DFT results

* BiSbSeTe2 (Pm): PET-OMat-S+D3(BJ) (machine-learned potential) Voigt–Reuss–Hill shear modulus 17.91 GPa, Hill Young's modulus E_H 46.33 GPa, isotropic Poisson ratio (VRH) 0.293
* zinc-blende GaN (F-43m): optB88-vdW Voigt–Reuss–Hill shear modulus 96.46 GPa, Hill Young's modulus E_H 241.3 GPa, second-order elastic constant C11 236.6 GPa, second-order elastic constant C12 123.9 GPa, second-order elastic constant C44 138.3 GPa, isotropic Poisson ratio (VRH) 0.251 [measured: C11 = 285 GPa (4.7 K, picosecond acoustics); GaN (F-43m): Young's modulus = 293 GPa (film, Berkovich nanoindentation), C12 = 149 GPa (film, 515 nm, 295 K, surface Brillouin scattering), C44 = 157.7 GPa (film, 515 nm, 295 K, surface Brillouin scattering); GaN (P63mc): Poisson's ratio = 0.183 (298 K); GaN (wurtzite, P63mc): shear modulus = 121 GPa (single crystal, indentation)]
* CoCuAl3 (P3m1): EAM (force field) Voigt–Reuss–Hill shear modulus 15.89 GPa, Hill Young's modulus E_H 45.00 GPa, second-order elastic constant C11 113.4 GPa, second-order elastic constant C12 97.04 GPa, second-order elastic constant C13 64.75 GPa, second-order elastic constant C33 127.8 GPa
* Fe2Co3ZnO8 (Imm2): MACE-MPA-0 (machine-learned potential) Voigt–Reuss–Hill shear modulus 59.07 GPa, Hill Young's modulus E_H 154.0 GPa, Γ-point frequency of the computational cell's topmost phonon branch 559.6 cm^-1, mixing energy relative to Fe5ZnO8 and Co5ZnO8 in the F-43m structure -5.184 meV/atom, isotropic Poisson ratio (VRH) 0.303, v_L (polycrystal) 6.270 km/s
* CoPd2Ni2 (I4mm): EAM (force field) Voigt–Reuss–Hill shear modulus 52.92 GPa, Hill Young's modulus E_H 143.0 GPa, second-order elastic constant C11 244.2 GPa, second-order elastic constant C12 95.33 GPa, second-order elastic constant C13 143.3 GPa, second-order elastic constant C33 187.8 GPa
* IrPtSi2 (P21/m): SevenNet-0 (machine-learned potential) Voigt–Reuss–Hill shear modulus 29.92 GPa, Hill Young's modulus E_H 84.13 GPa
* AgPt (P4/mmm): DFT (PBEsol) Voigt–Reuss–Hill shear modulus 50.74 GPa, Hill Young's modulus E_H 139.8 GPa, isotropic Poisson ratio (VRH) 0.378, v_L (polycrystal) 4.018 km/s, polycrystalline shear wave velocity 1.780 km/s, elastic Debye temperature θ_D 238.8 K
* Na3PN2O6 (Imm2): SevenNet-0 (machine-learned potential) Voigt–Reuss–Hill shear modulus 6.78 GPa, Hill Young's modulus E_H 18.25 GPa, Γ-point frequency of the computational cell's topmost phonon branch 1284 cm^-1, isotropic Poisson ratio (VRH) 0.346, v_L (polycrystal) 3.782 km/s, polycrystalline shear wave velocity 1.834 km/s
* ordered CdSe0.2Te0.8 (R3m): SevenNet-l3i5 (machine-learned potential) Voigt–Reuss–Hill shear modulus 12.26 GPa, Hill Young's modulus E_H 33.04 GPa, second-order elastic constant C11 56.79 GPa, second-order elastic constant C12 28.66 GPa, second-order elastic constant C13 23.76 GPa, second-order elastic constant C33 58.93 GPa
* OsNi3B4 (Pm): PET-OMat-S (machine-learned potential) Voigt–Reuss–Hill shear modulus 94.81 GPa, Hill Young's modulus E_H 255.0 GPa, Γ-point frequency of the computational cell's topmost phonon branch 743.5 cm^-1
* ordered GaAs0.25P0.75 (P-43m): MACE-MPA-0 (machine-learned potential) Voigt–Reuss–Hill shear modulus 42.57 GPa, Hill Young's modulus E_H 108.2 GPa, mixing energy relative to GaAs and GaP in the F-43m structure 4.200 meV/atom, isotropic Poisson ratio (VRH) 0.272, Vickers hardness (empirical model) 6.428 GPa, v_L (polycrystal) 5.615 km/s
* Be3B2O6 (P42/mnm): MACE-MPA-0 (machine-learned potential) Voigt–Reuss–Hill shear modulus 108.4 GPa, Hill Young's modulus E_H 274.2 GPa, Γ-point frequency of the computational cell's topmost phonon branch 1188 cm^-1, isotropic Poisson ratio (VRH) 0.264, v_L (polycrystal) 10.44 km/s, polycrystalline shear wave velocity 5.906 km/s
* CaRh2O4 (Fd-3m): DFT (PBE) Voigt–Reuss–Hill shear modulus 32.13 GPa, Hill Young's modulus E_H 90.27 GPa, second-order elastic constant C11 174.4 GPa, second-order elastic constant C12 149.6 GPa, second-order elastic constant C44 59.49 GPa, Γ-point frequency of the computational cell's topmost phonon branch 592.5 cm^-1
* L12 FeCu3: EAM (force field) (remark: not the ground state) Voigt–Reuss–Hill shear modulus 40.47 GPa, Hill Young's modulus E_H 110.0 GPa, Γ-point frequency of the computational cell's topmost phonon branch 273.2 cm^-1, mixing enthalpy (reference states: Cu and Fe, both in space group Fm-3m) 7.073 meV/atom, isotropic Poisson ratio (VRH) 0.359
* ordered Ta0.5Nb0.5As0.5P0.5 (Imm2): PET-OMat-S (machine-learned potential) Voigt–Reuss–Hill shear modulus 100.1 GPa, Hill Young's modulus E_H 253.8 GPa
* YSc2N3 (I4/mmm): DFT (PBEsol) (remark: doubtful) Voigt–Reuss–Hill shear modulus 144.2 GPa, Hill Young's modulus E_H 345.6 GPa, second-order elastic constant C11 383.6 GPa, second-order elastic constant C12 92.36 GPa, second-order elastic constant C13 94.63 GPa, second-order elastic constant C33 388.2 GPa
* ordered Si0.75Ge0.25 (P-4m2): GFN1-xTB (tight binding) Voigt–Reuss–Hill shear modulus 42.94 GPa, Hill Young's modulus E_H 109.5 GPa, mixing enthalpy (reference states: Si and Ge, both in space group Fd-3m) -71.80 meV/atom, isotropic Poisson ratio (VRH) 0.275, v_L (polycrystal) 6.919 km/s, polycrystalline shear wave velocity 3.856 km/s
* L12 Ni3Pd (Pm-3m): MEAM (force field) Voigt–Reuss–Hill shear modulus 78.47 GPa, Hill Young's modulus E_H 206.5 GPa, second-order elastic constant C11 251.8 GPa, second-order elastic constant C12 154.8 GPa, second-order elastic constant C44 108.3 GPa, isotropic Poisson ratio (VRH) 0.316
* LiCo2S2O2 (Cm): PET-OMat-S (machine-learned potential) Voigt–Reuss–Hill shear modulus 36.10 GPa, Hill Young's modulus E_H 94.17 GPa, isotropic Poisson ratio (VRH) 0.304
* ordered W0.75Mo0.25Se0.25S1.25Te0.5 (Pm): PET-OMat-S+D3(BJ) (machine-learned potential) Voigt–Reuss–Hill shear modulus 31.55 GPa, Hill Young's modulus E_H 79.34 GPa, Γ-point frequency of the computational cell's topmost phonon branch 428.5 cm^-1, mixing energy relative to W3MoS6Te2 and W3MoSe6Te2 in the Pm structure 0.697 meV/atom, isotropic Poisson ratio (VRH) 0.257
* ordered Ta0.75Nb0.25N (Pm): MACE-MPA-0 (machine-learned potential) Voigt–Reuss–Hill shear modulus 46.28 GPa, Hill Young's modulus E_H 130.1 GPa, isotropic Poisson ratio (VRH) 0.405
* HfZr3O4S2Te2 (P1): MACE-MPA-0 (machine-learned potential) Voigt–Reuss–Hill shear modulus 34.48 GPa, Hill Young's modulus E_H 93.95 GPa, Γ-point frequency of the computational cell's topmost phonon branch 480.3 cm^-1, mixing energy relative to Zr2O2STe and Hf2O2STe in the P21 structure -3.183 meV/atom, isotropic Poisson ratio (VRH) 0.363, v_L (polycrystal) 4.824 km/s
* ordered Si0.125Ge0.875 (P-43m): DFT (PBEsol) Voigt–Reuss–Hill shear modulus 50.47 GPa, Hill Young's modulus E_H 122.8 GPa, mixing enthalpy (reference states: Si and Ge, both in space group Fd-3m) 8.162 meV/atom, isotropic Poisson ratio (VRH) 0.216, Vickers hardness (empirical model) 7.622 GPa, v_L (polycrystal) 5.315 km/s
* ordered ZnS0.75Te0.25 (P3m1): Stillinger-Weber (force field) Voigt–Reuss–Hill shear modulus 35.94 GPa, Hill Young's modulus E_H 96.97 GPa, second-order elastic constant C11 188.6 GPa, second-order elastic constant C12 97.24 GPa, second-order elastic constant C13 71.78 GPa, second-order elastic constant C33 131.8 GPa
* RuCoPtNi (P4mm): MACE-MPA-0 (machine-learned potential) Voigt–Reuss–Hill shear modulus 108.4 GPa, Hill Young's modulus E_H 279.5 GPa, second-order elastic constant C11 412.8 GPa, second-order elastic constant C12 119.6 GPa, second-order elastic constant C13 164.4 GPa, second-order elastic constant C33 280.2 GPa
* TiMoN2O2 (C2/m): MACE-MPA-0 (machine-learned potential) Voigt–Reuss–Hill shear modulus 39.50 GPa, Hill Young's modulus E_H 106.6 GPa, isotropic Poisson ratio (VRH) 0.350, v_L (polycrystal) 6.355 km/s, polycrystalline shear wave velocity 3.055 km/s, elastic Debye temperature θ_D 431.3 K
* Cd3HgSTe3 (R3m): Stillinger-Weber (force field) Voigt–Reuss–Hill shear modulus 21.23 GPa, Hill Young's modulus E_H 55.29 GPa, second-order elastic constant C11 76.68 GPa, second-order elastic constant C12 31.77 GPa, second-order elastic constant C13 30.40 GPa, second-order elastic constant C33 81.02 GPa
* GdEuO2 (R3m): MACE-MPA-0 (machine-learned potential) Voigt–Reuss–Hill shear modulus 33.96 GPa, Hill Young's modulus E_H 88.49 GPa, second-order elastic constant C11 118.0 GPa, second-order elastic constant C12 52.96 GPa, second-order elastic constant C13 49.28 GPa, second-order elastic constant C33 135.0 GPa
* Hf2Te2HF3 (Fmmm): PET-MAD-S 1.6 (machine-learned potential) Voigt–Reuss–Hill shear modulus 35.50 GPa, Hill Young's modulus E_H 90.47 GPa, Γ-point frequency of the computational cell's topmost phonon branch 1590 cm^-1, mixing energy relative to HfTeF2 and HfTeH2 in the P4/mmm structure 24.28 meV/atom, isotropic Poisson ratio (VRH) 0.274, v_L (polycrystal) 4.385 km/s
* BeFeNiSi (F-43m): PET-OMat-S (machine-learned potential) Voigt–Reuss–Hill shear modulus 105.8 GPa, Hill Young's modulus E_H 273.9 GPa, second-order elastic constant C11 309.0 GPa, second-order elastic constant C12 179.4 GPa, second-order elastic constant C44 146.9 GPa, isotropic Poisson ratio (VRH) 0.295
* zinc-blende AlP (F-43m): DFT (PBE) Voigt–Reuss–Hill shear modulus 46.41 GPa, Hill Young's modulus E_H 116.8 GPa, second-order elastic constant C11 123.3 GPa, second-order elastic constant C12 59.29 GPa, second-order elastic constant C44 59.53 GPa, isotropic Poisson ratio (VRH) 0.259
* Pd4Se3S5 (R3): PET-OMat-S (machine-learned potential) Voigt–Reuss–Hill shear modulus 11.65 GPa, Hill Young's modulus E_H 33.42 GPa, Γ-point frequency of the computational cell's topmost phonon branch 426.4 cm^-1, isotropic Poisson ratio (VRH) 0.435, v_L (polycrystal) 4.074 km/s, polycrystalline shear wave velocity 1.384 km/s